| Compound | Theory | Largest atom-resolved magnetic moment [Bohr magnetons] | Magnetization [T] | Lowest energy among non-FM spin configurations, referenced to FM [meV per magnetic atom] | experiment |
|---|---|---|---|---|---|
| monoclinic FeAsO<sub>4</sub> | r2SCAN | 3.79 | 0.00 | -50 | ordered moment 4.01 μB (for Fe, 4.2 K, time-of-flight neutron powder diffraction) |